Q: What does DFT (r2SCAN) give for HfSi2GeO8 in Cmm2 (at 3 GPa)?
A: The V/N is 9 A^3/atom.

Task: estimate the BEEF-vdW result for Sn2PbSi in P3m1 (at 3 GPa).
Answer: V/N 32 A^3/atom

Q: What does DFT (r2SCAN) give for Na4LiInO4 in C2?
A: The V/N is 14 A^3/atom.

Q: What does PET-OMat-S (machine-learned potential) give for Sc2ZrZnCu2Al3 in Amm2?
A: The V/N is 17 A^3/atom.

Q: What does DFT (PBEsol) give for CsO3Cl in R3m?
A: The V/N is 19 A^3/atom.
In the lab, it shows a volume of 19.67 Å³/atom (298 K, diffraction).

Q: What does HSE06+D3(BJ) give for ZrTe in P4/nmm (-1.2% biaxial strain in the (001) plane)?
A: The V/N is 22 A^3/atom.
Experimentally, unstrained ZrTe (P-6m2) has a volume of 23.68 Å³/atom (diffraction).

Task: estimate the DFT (PBEsol) result for cubic BAs in F-43m (+2% biaxial strain in the (110) plane).
Answer: V/N 14 A^3/atom
Experiment gives unstrained BAs (F-43m) a volume of 13.63 Å³/atom (diffraction).

Q: What does DFT (PBEsol) give for ilmenite lithium niobate (-2% biaxial strain in the (11-20) plane)?
A: The V/N is 11 A^3/atom.
Experimentally, unstrained LiNbO3 (R-3) has a volume of 11.26 Å³/atom (diffraction).

Task: estimate the PET-OMat-S (machine-learned potential) result for Y2B in R-3m.
Answer: V/N 26 A^3/atom

Q: What does DFT (r2SCAN) give for LiO2 (lithium superoxide) in Immm?
A: The V/N is 9 A^3/atom.
As measured, LiO2 (Fm-3m) has a volume of 8.59 Å³/atom (diffraction).

Q: What does HISS give for wurtzite indium arsenide in P63mc (+2% uniaxial strain along [11-20])?
A: The V/N is 28 A^3/atom.
Measurements on unstrained InAs (F-43m) find a volume of 27.79 Å³/atom (diffraction).

Task: estimate the hybrid DFT (HSE06) result for Ba2CuNiO4 in C2/m (-2% biaxial strain in the (001) plane).
Answer: V/N 16 A^3/atom

Q: What does DFT (r2SCAN) give for FeRh2In in R-3m (remark: not the ground state)?
A: The V/N is 15 A^3/atom.

Q: What does DFT (LDA) give for Ga2SeTe2 in Imm2 (at 2 GPa)?
A: The V/N is 27 A^3/atom.

Q: What does DFT (PBEsol) give for IrRh5Si4 in C2/m?
A: The V/N is 14 A^3/atom.

Q: What does DFT (r2SCAN) give for InGa2P2As in I-4m2 (at 2 GPa)?
A: The V/N is 22 A^3/atom.

Task: estimate the HISS result for BiNbO4 (bismuth niobate) in Cmc21 (+1.5% uniaxial strain along [010]).
Answer: V/N 14 A^3/atom
In experiments on unstrained BiNbO4 (P-1), the volume is 13.55 Å³/atom (diffraction).

Q: What does HISS give for NiAs-type titanium monosulfide (-2.4% biaxial strain in the (10-10) plane)?
A: The V/N is 14 A^3/atom.
In experiments on unstrained TiS (P63/mmc), the volume is 15.18 Å³/atom (diffraction).

Q: What does DFT (LDA) give for AgSn2Te3 in Immm (+3% uniaxial strain along [010])?
A: The V/N is 28 A^3/atom.

Task: estimate the PET-OMat-S (machine-learned potential) result for Cu2CdSnTeS3 in Cm.
Answer: V/N 24 A^3/atom

Task: estimate the hybrid DFT (HSE06) result for AgGeSiAsP2 in P1.
Answer: V/N 21 A^3/atom

Task: estimate the BEEF-vdW result for Cu2SiTe3 in Cm.
Answer: V/N 27 A^3/atom

Q: What does SCAN give for LiAlSe2 (lithium aluminum selenide) in R-3m?
A: The V/N is 19 A^3/atom.

Q: What does DFT (r2SCAN) give for La2Y2Ge2O in I4/mmm?
A: The V/N is 24 A^3/atom.

Q: What does DFT (r2SCAN) give for FeMn3B2 in Fmm2 (+2% biaxial strain in the (001) plane)?
A: The V/N is 9 A^3/atom.

Q: What does DFT (r2SCAN) give for MnGaGe in P4/nmm (-0.8% uniaxial strain along [100])?
A: The V/N is 16 A^3/atom.

Q: What does LAK give for SrGe2Bi in P4/mmm?
A: The V/N is 27 A^3/atom.

Q: What does r2SCAN+D4+SOC give for ordered ZnS0.75Se0.25 in P-4m2 (at 8 GPa)?
A: The V/N is 18 A^3/atom.

Q: What does HISS give for ZnIn2Se4 (zinc indium selenide) in P-42m (-1% biaxial strain in the (001) plane)?
A: The V/N is 27 A^3/atom.
When unstrained ZnIn2Se4 (I-4) is measured, the volume is 26.60 Å³/atom (diffraction).

Task: estimate the r2SCAN+rVV10 result for HfCu4Au in F-43m.
Answer: V/N 13 A^3/atom

Q: What does r2SCAN+rVV10 give for CaCu2AgZn2 in P-3m1?
A: The V/N is 17 A^3/atom.

Q: What does DFT (PBEsol) give for CsCaI3 (cesium calcium iodide) in Cmcm?
A: The V/N is 42 A^3/atom.